We ran DFT (r2SCAN) on LaY (space group P6_3/mmc) and found that its calculated band gap is 0.00 eV. Measurements on LaY (phase not stated) find a band gap of 0 eV (a metal, no gap).

We ran WC on Mg2GeSe4 (space group C2) and found that its calculated band gap is 1.38 eV. As measured, Mg2GeSe4 (orthorhombic, Pnma) has a band gap of 2.02 eV (single crystal).

We ran PBE0@PBE on a (010)-oriented ordered Ge0.5Si0.5O2 surface (space group Cmmm) (t_film = 9.3 Å) and found that its calculated band gap is 4.52 eV.

We ran hybrid DFT (HSE06) on MgGeAs2 (space group I-42d) and found that its calculated band gap is 1.27 eV.

When SnSi2Ge3 (space group Pmn2_1) is calculated with hybrid DFT (HSE06), the calculated band gap is 0.93 eV.

When CoNiAlIn (space group I4/mmm) is calculated with RPBE, the calculated band gap is 0.00 eV.

We ran RPBE on Ga3Al2As5 (space group Imm2) and found that its calculated band gap is 0.84 eV. Measurements on Al0.40Ga0.60As (alloy, F-43m) find a band gap of 1.92 eV (film, 296 K, band-edge photoluminescence peak energy, composition by AES).

We ran HSE06@PBE on a 2D slab of 4H-GaSe (1 ML) and found that its calculated band gap is 2.91 eV. As measured, GaSe (P63mc) has a band gap of 3.5 eV (film, 1 layer, 77 K, scanning tunnelling spectroscopy).

When the (110) surface of zinc-blende ZnS (space group F-43m) (3.8 Å film) is calculated with PBE0@PBE, the calculated band gap is 4.76 eV. Experiment gives bulk ZnS (F-43m) a band gap of 3.7 eV (295 K, optical transmission).

When a (11-20)-oriented ordered Si0.5Ge0.5 surface (space group P3m1) (H-passivated thin film, t = 4.0 Å) is calculated with DFT (LDA), the calculated band gap is 2.06 eV. As measured, Si0.5Ge0.5 (alloy, amorphous) has an optical gap of 1.43 eV (film, hydrogenated a-Si,Ge:H, about 50 at.% Ge, magnetron sputtered, Tauc plot).

When a 2D slab of HfSSe (space group P3m1) (3-layer slab) is calculated with PBE0@PBE (remark: doubtful: the k-mesh, or the interpolation on it, may be too coarse), the calculated band gap is 2.06 eV.

When a (11-20)-oriented Al2NP surface (space group P3m1) (t_film = 5.2 Å) is calculated with DFT (LDA), the calculated band gap is 1.30 eV.

When a (010)-oriented BaSbCl surface (space group Cc) (t_film = 5.3 Å) is calculated with SCAN (remark: doubtful: the cells may differ in a second way, such as a distortion that only some of them made, so their differences needn't come from the stated change), the calculated band gap is 0.00 eV.

We ran PBE+D3(BJ) on a (11-20)-oriented ordered Mg0.5Zn0.5Se surface (space group R3m) (t_film = 6.1 Å) and found that its calculated band gap is 2.34 eV.

We ran DFT (PBE) on Zn3CdS2Se2 (space group Fmm2) and found that its calculated band gap is 1.16 eV.

When a 2D slab of berndtite (SnS2) (space group P-3m1) (1 ML) is calculated with r²SCAN+D3(BJ), the calculated band gap is 1.90 eV. In the lab, SnS2 (P-3m1) shows a band gap of 2.27 eV (monolayer).

We ran DFT (PBEsol) on a (001)-oriented SnC surface (space group Fm-3m) (t_film = 4.7 Å) and found that its calculated band gap is 0.00 eV.

When B4As2BiSb (space group P-42m) is calculated with HSE03, the calculated band gap is 1.03 eV.

We ran HSE06@PBE on the (100) surface of orthorhombic ZnSiN2 (space group Pna21) (10.5 Å film) and found that its calculated band gap is 3.45 eV.

When a (11-20)-oriented ordered Sn0.5Ge0.5 surface (space group R-3m) (H-passivated thin film, t = 4.4 Å) is calculated with DFT (PBE), the calculated band gap is 1.39 eV.

When CdGeP2 chalcopyrite is calculated with PBE0, the calculated band gap is 2.28 eV. Measurements on it find a band gap of 1.8 eV.

When Ga5AlP6 (space group P1) is calculated with HSE06@PBE, the calculated band gap is 2.27 eV.

When a (11-20)-oriented ilmenite-type MgSnO3 surface (space group R-3) (t_film = 10.6 Å) is calculated with hybrid DFT (HSE06), the calculated band gap is 2.87 eV. Experimentally, MgSnO3 (phase not stated) has an optical gap of 3.38 eV (film, direct allowed, spray-deposited from 1:1 Mg:Sn solution, annealed at 500 C, Tauc plot).

When a (11-20)-oriented MgS2 surface (space group R-3m) (t_film = 5.9 Å) is calculated with hybrid DFT (HSE06), the calculated band gap is 2.15 eV.